Benchmark for GeF2 (P212121)

### Formation energy
| source | value | notes |
|---|---|---|
| measured | -157.35 kcal/mol, or -2.2745 eV/atom | formation enthalpy, 298 K |
| measured | -157.3 kcal/mol, or -2.274 eV/atom | formation enthalpy, single crystal, 298 K, fluorine bomb calorimetry |
| r2SCAN+rVV10 | -2.202 eV/atom | calculated |
| PBEsol | -2.073 eV/atom | calculated |
| rev-vdW-DF2 | -2.182 eV/atom | calculated |
| PET-MAD-S 1.6 (machine-learned potential) | -2.19 eV/atom | calculated |
| LDA | -2.227 eV/atom | calculated |
| r²SCAN | -2.176 eV/atom | calculated |
| HSE06 | -2.116 eV/atom | calculated |
| r2SCAN+D4 | -2.2 eV/atom | calculated |

### Volume
| source | value | notes |
|---|---|---|
| measured | 16.73 Å³/atom | diffraction |
| r2SCAN+D4 | 15.64 Å³/atom | calculated |
| rev-vdW-DF2 | 15.74 Å³/atom | calculated |
| r2SCAN+rVV10 | 15.25 Å³/atom | calculated |
| LDA | 14.07 Å³/atom | calculated |
| r²SCAN | 16.31 Å³/atom | calculated |
| HSE06 | 18.76 Å³/atom | calculated |
| PBEsol | 15.84 Å³/atom | calculated |
| PET-MAD-S 1.6 (machine-learned potential) | 16.73 Å³/atom | calculated |

### Density
| source | value | notes |
|---|---|---|
| measured | 3.64 g/cm³ | orthorhombic, 298 K |
| r2SCAN+D4 | 3.91 g/cm³ | calculated |
| rVV10 | 3.909 g/cm³ | calculated |
| rev-vdW-DF2 | 3.89 g/cm³ | calculated |
| HSE06 | 3.26 g/cm³ | calculated |
| r2SCAN+rVV10 | 4.02 g/cm³ | calculated |
| r²SCAN | 3.75 g/cm³ | calculated |
| PBEsol | 3.777 g/cm³ | calculated |

### Cohesive energy
| source | value | notes |
|---|---|---|
| measured | 4.19 eV per atom | heats of formation |
| r2SCAN+rVV10 | 4.15 eV/atom | calculated |
| r²SCAN | 4.05 eV/atom | calculated |